Calculated properties

- Cd3SeTe2 (I-4m2), +0.8% biaxial strain in the (001) plane: DFT-PBEsol volume 32.3 Å³ per atom
- TiTaMo4 (Amm2), +0.8% uniaxial strain along [001]: PET-OMat-S (machine-learned potential) volume 16.2 Å³ per atom
- dolomite-type C₂CdMgO₆: DFT-PBEsol volume 10.3 Å³ per atom [lab value: volume = 10.30 Å³/atom (diffraction)]
- AgLiNiTe₂ (C2/m): PBE+D2 density of states within about 0.2 eV of the Fermi level 0.574 states/eV per atom